- monoclinic AsOF in P21/c, No. 14: HSE06+D3(BJ) volume per atom 16.1 Å³/atom
- rhombohedral Co7Mo3W2Nb in R3m, No. 160: r2SCAN meta-GGA volume per atom 13.0 Å³/atom
- orthorhombic CO2 in Pnma, No. 62, at a pressure of 0.5 GPa: DFT-LDA calculated band-gap energy 7.30 eV
- Ti2CrN3 in I4/mmm: DFT (PBEsol) C13 129.2 GPa, C33 599.4 GPa, C44 133.8 GPa, largest local spin magnetic moment μ_spin 2.059 μ_B, magnetocrystalline anisotropy energy (positive for an easy axis) 0.028 meV per atom, uniaxial magnetocrystalline anisotropy constant K_u (positive for easy axis) 0.500 MJ/m³
- orthorhombic Hg2AgMgTe4 in Ama2, No. 40: HSE06 hybrid DFT calculated band-gap energy 0.00 eV
- MoO3-II in P21/m, No. 11, shear strain of +1.5% between the [100] and [010] directions: HSE06 hybrid DFT onset energy of strong light absorption (abs. coeff. 10/μm) 4.317 eV, optical reflectivity at a wavelength of 589 nm 17.36 %, refractive index at 589 nm 2.429, optical constant k at λ = 589 nm 0.000, refractive index at 193 nm 1.895, optical constant k at λ = 193 nm 1.750 [experiment: unstrained MoO3 (Pnma): refractive index 2.3]
- hexagonal VHf6Sb2 in P-62m, No. 189, shear strain of +5.4% between the [1-100] and [0001] directions: PBEsol+DMFT largest long-lived d-shell local moment in the paramagnetic state 0.275 μ_B, max. instantaneous d moment 1.889 μ_B, effective mass enhancement 1.071
- tetragonal HfCdCu2Se4 in I-42m, No. 121, +1% [001] uniaxial strain, lateral dimensions fixed: DFT (PBEsol) strain-induced change in total energy 0.357 meV per atom, uniaxial stress (tension positive) 0.818 GPa
- NaCl-type UAs: HSE06 hybrid DFT (remark: doubtful) volume per atom 26.7 Å³/atom [experiment: volume 23.96 Å³/atom (diffraction)]
- rhombohedral Pt in R-3m, No. 166: HSE06 hybrid DFT volume per atom 15.2 Å³/atom [experiment: Pt (Fm-3m): volume 15.09 Å³/atom (diffraction)]
- Ga4TeSeS2, ultrathin sheet, uniaxially strained by -1.5% along a shortest lattice vector: DFT-LDA (remark: doubtful) ionization potential 5.53 eV
- tetragonal ZnFeHf2 in P4/mmm, No. 123: PBEsol+SOC density of electronic states g(E) within roughly 0.2 eV on either side of the Fermi level 0.629 states/eV per atom, largest local spin magnetic moment μ_spin 0.688 μ_B, maximum absolute local orbital moment 0.024 μ_B
- orthorhombic Al2Ga3ScN6 in C222, No. 21: r2SCAN meta-GGA (remark: doubtful) directionally averaged hole effective mass (harmonic mean) 2.674 m0
- tetragonal CuAgCo5 in I4mm, No. 107: DFT (PBEsol) magnetization M 1.16 μB per atom
- monoclinic Lu2Br5 in P21/m, No. 11: r²SCAN+D3(BJ) (remark: doubtful: the average over energy may be far from the value at the Fermi level itself, and can even change the other way) density of electronic states g(E) within roughly 0.4 eV on either side of the Fermi level 0.363 states/eV per atom
- tetragonal Mo3Ti5 in P4/mmm, No. 123, ε_[001] = -2.25%, uniaxial: SevenNet-0 (machine-learned potential) volume per atom 16.0 Å³/atom